Simulation summary

HSE06@PBE gives a (10-10) slab of AlIn2Ga3As6 [P31m, trigonal] (6.1 Å film) a calculated smallest direct gap of 1.864 eV. DFT (LDA) predicts that Sb3As [R3m, rhombohedral] has a formation energy of 0.0 eV/atom. DFT-r2SCAN predicts that a (110) slab of Fe3CoB2 [Fmm2, orthorhombic] (8.8 Å film) has a density of states within about 0.2 eV of the Fermi level of 0.570 states/eV per atom, a spin polarisation near the Fermi level of -39.78 % and a largest spin moment on one atom of 2.724 μB. DFT-PBEsol predicts that a neutral Pt vacancy in pyrite-type PtBi2 [Pa-3] (24-atom cell) has a density of states within about 0.4 eV of the Fermi level of 0.486 states/eV per atom. DFT-PBEsol gives the (010) surface of Ag2Se [Cmcm] (11.6 Å film) a mean distance to the nearest neighbour of 2.512 Å, a distance between the film's outermost nuclei of 11.26 Å and a shortest distance between two atoms of 2.479 Å. PBE+D3(BJ) gives HfSnS4 [C2/m, monoclinic] a volume of 22 Å³/atom. PET-OMAD-S (machine-learned potential) gives Ga3AlAsP2Sb [Cm] an energy of mixing from Ga3AlAs3Sb and Ga3AlP3Sb in the R3m structure of 1.393 meV/atom. DFT-PBE predicts that a (100) slab of Hg2MgSTe2 [Imm2, orthorhombic] (8.9 Å film) (remark: doubtful: it includes the strain energy of another functional's geometry) has a surface energy of 0.2 J/m2. Experiment gives bulk CdO (Fm-3m) an optical gap of 2.3 eV (direct). HSEsol predicts that a (001) slab of CdO (cadmium oxide) [P42/mnm, tetragonal] (7.2 Å film) has a calculated band gap of 1.8 eV. DFT-PBEsol predicts that Bi substituting for Nb (3-fold site) in Ta2NbN3 [P3] (1 in 6) has a substitution energy of 5.2 eV. DFT-r2SCAN gives a (100) slab of RuB2 (ruthenium diboride) [Pmmn, orthorhombic] (7.1 Å film) a work function of 4.9 eV. DFT-PBEsol gives the (110) surface of TiFeSb [F-43m] (4.2 Å film) a density of states within about 0.2 eV of the Fermi level of 0.852 states/eV per atom, a spin polarisation near the Fermi level of -53.26 % and a largest spin moment on one atom of 0.835 μB. DFT-r2SCAN predicts that a neutral aluminum vacancy in Ir3Al [Pm-3m, cubic] (32-atom cell) has a density of states within about 0.4 eV of the Fermi level of 0.889 states/eV per atom. DFT-PBEsol predicts that the (100) surface of Ga4AlP5 [I-4m2] (3.9 Å film) has an ionization potential of 5.7 eV. DFT-PBEsol predicts that La2Zn6Sn3 [P-62m, hexagonal] has a density of states within about 0.4 eV of the Fermi level of 0.222 states/eV per atom. When LaTaO4 (Cmc21) is measured, a = 3.948, b = 14.688, c = 5.679 Å (diffraction, on the paper's own axes). DFT-PBE predicts that orthorhombic lanthanum tantalate has a lattice constant a of 3.972 Å, a lattice constant b of 14.99 Å and a lattice constant c of 5.665 Å.